First-principles data

Task: estimate the HSEsol result for orthorhombic BiO<sub>4</sub>Ta.
Answer: average volume per atom 13.5 Å³ per atom
Experiment gives it a volume of 13.72 Å³/atom (diffraction).

Q: What does r2SCAN0 give for tetragonal FeTe?
A: The computed E<sub>g</sub> (direct) is 3.53 eV.

Q: What does DFT (LDA) give for diamond-cubic Ge (space group Fd-3m)?
A: The cell parameter a is 5.622 angstrom.
Experiment gives Ge (Fd-3m) a = 5.65 Å (experimental reference value).

Q: What does PET-MAD (a learned potential that was trained on r2SCAN), at its own relaxed structure and not DFT's give for B11 AgTi?
A: The average volume per atom is 17.2 Å³ per atom.
Experiment gives AgTi (P4/mmm) a volume of 17.17 Å³/atom (diffraction).

Task: estimate the r2SCAN+D4 result for CsO<sub>8</sub>Te<sub>3</sub>Y (space group R-3, no. 148).
Answer: cell parameter a 7.306 angstrom and c 28.960 angstrom
In the lab, it shows a = 7.377, c = 28.933 Å (298 K, diffraction).

Q: What does DFT-PBEsol give for Fe3Si (space group Fm-3m)?
A: The formation enthalpy is -0.36 eV atom⁻¹.
Experimentally, it has a formation enthalpy of -0.243 eV/atom (298 K).

Task: estimate the r2SCAN+rVV10, corrected for spin-orbit coupling result for CsGeI3 (space group R3m).
Answer: computed E<sub>g</sub> 0.73 eV
In the lab, CsGeI3 (R3m) shows a band gap of 1.6 eV.

Task: estimate the vdW-DF2 result for yellow-phase CsSnI3 (space group Pnma).
Answer: cell parameter a 10.802 angstrom, lattice parameter b 4.942 angstrom and c 18.257 angstrom
In the lab, CsSnI3 (Pnma) shows a = 10.35, b = 4.763, c = 17.684 Å (300 K, diffraction, on the paper's own axes).

Task: estimate the vdW-DF3-opt2 result for rock-salt AgF (space group Fm-3m) (remark: the same as without the splitting, since it is a metal in vdW-DF3-opt2).
Answer: top Γ-point phonon frequency ν<sub>max</sub> with the long-range dipole-dipole (LO-TO) correction 186 cm⁻¹
Measurements on it find a zone-centre LO phonon of 320 cm⁻¹ (NaCl structure).

Task: estimate the DFT-r2SCAN result for BN (space group F-43m, no. 216).
Answer: cell parameter a 3.610 angstrom
Experimentally, it has a = 3.62 Å (zincblende, 298 K).

Q: What does PBE+D3 give for URu2Si2 (space group I4/mmm)?
A: The average volume per atom is 16.0 Å³ per atom.
Experiment gives it a volume of 16.30 Å³/atom (diffraction).

Q: What does mTASK give for half-Heusler HoNiSb (r2SCAN-optimized structure) (remark: 4f levels left out)?
A: The computed E<sub>g</sub> is 0.59 eV.
Measurements on it find a band gap of 0.15 eV (thermal activation gap).

Q: What does BEEF-vdW give for CuHgO<sub>6</sub>Se<sub>2</sub> (space group P2<sub>1</sub>/c, no. 14)?
A: The formation enthalpy is -0.62 eV atom⁻¹.

Q: What does vdW-DF2 give for alpha-MnS (space group Fm-3m, no. 225)?
A: The formation enthalpy is -0.68 eV atom⁻¹.
Measurements on it find a formation enthalpy of -51.2 kcal/mol (α, 298 K).

Task: estimate the vdW-DF2 result for Ba<sub>2</sub>Cu<sub>3</sub>NaS<sub>5</sub> (space group C2/m, no. 12).
Answer: average volume per atom 23.6 Å³ per atom
Measurements on Ba2Cu3NaS5 (C2/m) find a volume of 21.35 Å³/atom (293 K, diffraction).

Task: estimate the BLYP result for scacchite (Cl<sub>2</sub>Mn) (remark: it relaxed far from the starting structure; in its own antiferromagnetic order).
Answer: magnetic moment per atom 0.00 μB/atom